{"formula": "defect pyrochlore thallium niobate", "xc": "r²SCANh", "remark": "without LO-TO splitting", "highest zone-center phonon frequency [cm-1]": 849}
{"formula": "SnGe3Te4", "sg": "R3m", "xc": "r²SCAN+rVV10", "net magnetic moment [μB/atom]": 0.00}
{"formula": "ordered Co2Sn3Te1.5S1.5", "sg": "P-1, no. 2", "case": "no spin", "xc": "r2SCAN", "theoretical least direct gap [eV]": 0.74}
{"formula": "InGeAsS", "sg": "P3m1", "xc": "r²SCAN+rVV10", "net magnetic moment [μB/atom]": 0.00}
{"formula": "Ag2HgZn2", "sg": "I4/mmm, no. 139", "xc": "r²SCAN+rVV10", "formation energy [eV/atom]": 0.01}
{"formula": "yttrium zirconate", "sg": "Ama2, no. 40", "xc": "r2SCAN", "static dielectric constant": 25.6}
{"formula": "ordered W0.75Mo0.25AlB", "sg": "Pmm2, no. 25", "xc": "Meep, on r²SCAN", "remark": "a lower bound", "wire-grid extinction ratio at 365 nm [dB]": 67.6}
{"formula": "TlBa2NbO6", "sg": "R-3, no. 148", "case": "(10-14) face", "xc": "r2SCAN", "ionization energy [eV]": 6.01}
{"formula": "Sc4Co2Cd2In3", "sg": "P2/m, no. 10", "case": "(1 0 0) face", "xc": "r2SCAN", "surface energy [J/m2]": 1.13}
{"formula": "aluminum antimonate", "sg": "Cmm2, no. 35", "xc": "r2SCAN", "bulk modulus [GPa]": 223}
{"formula": "K2BaYSe3Br", "sg": "P2_1/m, no. 11", "xc": "HSE06", "theoretical least direct gap [eV]": 2.83}
{"formula": "Y3Rh", "sg": "Pnma", "xc": "r2SCAN", "net magnetic moment [μB/atom]": 0.13}
{"formula": "Ta2ReB2", "sg": "P4/mbm", "xc": "r2SCAN", "density [g/cm³]": 15.91, "energy above competing phases [meV/atom]": -37, "cohesive energy [eV/atom]": 7.87, "states at Fermi level [per eV per atom]": 0.29}
{"formula": "BFO", "sg": "Cc, no. 9", "xc": "r²SCAN+U", "largest atomic moment [μB]": 3.77, "magnetisation [T]": 0.00, "lead of parallel spins over the best other order [meV per magnetic atom]": -155, "measured": "BiFeO3 (R3c): saturation magnetisation = 0.03213 T (298 K, weak ferromagnetism of thin film, fields up to 10 kOe, VSM); BiFeO3 (R3c): ordered moment = 3.9 μB (for Fe, give or take 0.2, including the spin that spreads onto neighbouring oxygen, at 5 K, by inelastic neutron scattering, on a single crystal)"}
{"formula": "Zr4Pt2N", "sg": "Fd-3m, no. 227", "case": "(1 1 1) face", "xc": "r2SCAN", "surface energy [J/m2]": 2.12}
{"formula": "RuSeS", "sg": "P2_13, no. 198", "case": "temperature: 300, mass of: Ru, mass: 192.2", "xc": "Boltzmann equation in the hybrid HSE06, with Ru's mass set to 192.2", "mean lattice thermal conductivity at 300 K by the Boltzmann equation in HSE06, with one element's mass changed [W/(m K)]": 31.73, "lattice thermal conductivity in its best direction at 300 K by the Boltzmann equation in HSE06, with one element's mass changed [W/(m K)]": 31.73, "lattice thermal conductivity in its worst direction at 300 K by the Boltzmann equation in HSE06, with one element's mass changed [W/(m K)]": 31.73, "ratio of the best direction's lattice thermal conductivity to the worst's at 300 K by the Boltzmann equation in HSE06, with one element's mass changed": 1.00, "mean lattice thermal conductivity with one isotope of each element at 300 K by the Boltzmann equation in HSE06, with one element's mass changed [W/(m K)]": 35.58, "mean width of the phonons, as a share of their frequency, at 300 K by the Boltzmann equation in HSE06, with one element's mass changed [%]": 0.24}